Crystal; Symmetry; Case; Theory; Remark; Calculated VBM–CBM gap [eV]; observed
In3AlGa2P3As3; Cm; -; PBEsol; -; 0.20; -
half-Heusler TaFeSb; F-43m; -; WC; -; 0.85; band gap = 0.53 eV (room-temperature FTIR reflectance)
Ta2O5; Cmmm; (010) surface, 19.5 Å film; r²SCAN+rVV10; -; 1.32; bulk Ta2O5 (phase not stated): band gap = 4.0 eV
B20 FeSi; -; -; r²SCAN; -; 0.33; band gap = 0.06 eV (B20 cubic chiral, single crystal, electrical resistivity)
Ga3AlP3Sb; Cm; -; AM05; -; 0.00; -
Sn2GeBi3Sb3Se12; -; nanosheet; revPBE; doubtful: so small a gap may close between the k-points; 0.03; -
MoP; P-6m2; (11-20) surface, 9.7 Å film; WC; -; 0.00; bulk MoP (P-6m2): band gap = 0 eV (a metal, no gap)
hexagonal Na3Bi; P6_3/mmc; (0001) face, 4.8 Å thick film; HSE06; -; 0.58; Na3Bi (6-layer polytype, P63/mmc): band gap = 0.07 eV (film, 4 layers, 4.5 K, scanning tunnelling spectroscopy)
NaLi3H4; Pm-3m; -; r²SCAN; -; 4.09; -
BeZn3S3Se; R3m; (11-20) face, 3.8 Å thick film; PBEsol; -; 3.11; -
W; -; thin film exposing the (110) face, ~9 Å thick, outermost W replaced by Ta; PBEsol; -; 0.00; -
WTa2; Fmmm; (010) face, 6.9 Å thick film; PBEsol; -; 0.00; -